With DFT (r2SCAN), we obtain for MgPo (F4̄3m) an E_g (r2SCAN, no SOC) of 1.79 eV. Calculations on LiAlB2O5 (C2/c) with DFT (r2SCAN) yield an E_g (r2SCAN, no SOC) of 6.04 eV. Calculations on Li4PtTiO6 (C2) with DFT (r2SCAN) yield an E_g (r2SCAN, no SOC) of 2.63 eV. With DFT (r2SCAN), we obtain for C₈H₁₁Cl₂O₂PPd (P1̄) an E_g (r2SCAN, no SOC) of 2.60 eV. With DFT (r2SCAN), we obtain for CsInSnI4 (I4mm) an E_g (r2SCAN, no SOC) of 1.00 eV. With DFT (r2SCAN), we obtain for Li₆H₅F (C2/m) an E_g (r2SCAN, no SOC) of 4.55 eV. With DFT (r2SCAN), we obtain for RbAgCu2Br4 (I222) an E_g (r2SCAN, no SOC) of 2.06 eV. With DFT (r2SCAN), we obtain for Sr₂Ag₂US₆ (C2/m) an E_g (r2SCAN, no SOC) of 0.47 eV. With DFT (r2SCAN), we obtain for CsIn₂AcBr₆ (R3) an E_g (r2SCAN, no SOC) of 3.47 eV. With DFT (r2SCAN), we obtain for CoAu₂InO₆ (C2/c) an E_g (r2SCAN, no SOC) of 1.21 eV. Calculations on FrRbAg2Po2 (P-3m1) with DFT (r2SCAN) yield an E_g (r2SCAN, no SOC) of 0.12 eV. With DFT (r2SCAN), we obtain for Ca3Ce2TiAs6 (C2/m) an E_g (r2SCAN, no SOC) of 0.44 eV. With DFT (r2SCAN), we obtain for FrRbAu2 (Amm2) an E_g (r2SCAN, no SOC) of 0.24 eV. With DFT (r2SCAN), we obtain for LiAgGeF₆ (P3̄1c) an E_g (r2SCAN, no SOC) of 3.05 eV. With DFT (r2SCAN), we obtain for Na₂S (P6₃/mmc) an E_g (r2SCAN, no SOC) of 2.48 eV. With DFT (r2SCAN), we obtain for CaCd2Sb2 (P-3m1) an E_g (r2SCAN, no SOC) of 0.57 eV. With DFT (r2SCAN), we obtain for Ba₅Ga₄Te₄S₇ (Imm2) an E_g (r2SCAN, no SOC) of 1.47 eV. With DFT (r2SCAN), we obtain for C₁₄H₁₂N₆S₂ (P1̄) an E_g (r2SCAN, no SOC) of 2.49 eV. With DFT (r2SCAN), we obtain for Ca4TeSe3 (P2/c) an E_g (r2SCAN, no SOC) of 2.20 eV. With DFT (r2SCAN), we obtain for RbCa(CO₃)F (P6̄m2) an E_g (r2SCAN, no SOC) of 4.97 eV. With DFT (r2SCAN), we obtain for Ca₆Si₂O (Fm3̄m) an E_g (r2SCAN, no SOC) of 0.46 eV. With DFT (r2SCAN), we obtain for AcHBr2 (P63/mmc) an E_g (r2SCAN, no SOC) of 4.79 eV. With DFT (r2SCAN), we obtain for SNAS (Sr₃Al₃NbSi₂O₁₄) an E_g (r2SCAN, no SOC) of 4.52 eV. With DFT (r2SCAN), we obtain for 87R-SiC an E_g (r2SCAN, no SOC) of 2.36 eV. Experimentally, SiC (6H) has a band gap of 3.0 eV (approximate value). With DFT (r2SCAN), we obtain for C15H16O3S (Pc) an E_g (r2SCAN, no SOC) of 3.35 eV. Calculations on Cs6Bi4O9 (P-1) with DFT (r2SCAN) yield an E_g (r2SCAN, no SOC) of 2.85 eV. Calculations on UOBr4 (I4/m) with DFT (r2SCAN) yield an E_g (r2SCAN, no SOC) of 1.08 eV. With DFT (r2SCAN), we obtain for C10H8N2O6V2Zn (P-1) an E_g (r2SCAN, no SOC) of 2.74 eV. With DFT (r2SCAN), we obtain for tetragonal Na₃PS₄ (P4̄2₁c) an E_g (r2SCAN, no SOC) of 2.68 eV. Measurements on it find a band gap of 4.05 eV (powder, UV-vis diffuse reflectance). Calculations on Na2LiAg3Cl6 (C2/m) with DFT (r2SCAN) yield an E_g (r2SCAN, no SOC) of 3.11 eV. With DFT (r2SCAN), we obtain for Rb2CuTaS4 (Fddd) an E_g (r2SCAN, no SOC) of 2.61 eV. Calculations on SrGa2Te4 (Cccm) with DFT (r2SCAN) yield an E_g (r2SCAN, no SOC) of 0.70 eV. Measurements on SrGa2Te4 (I4/mcm) find a band gap of 0.93 eV (powder, 295 K, diffuse reflectance).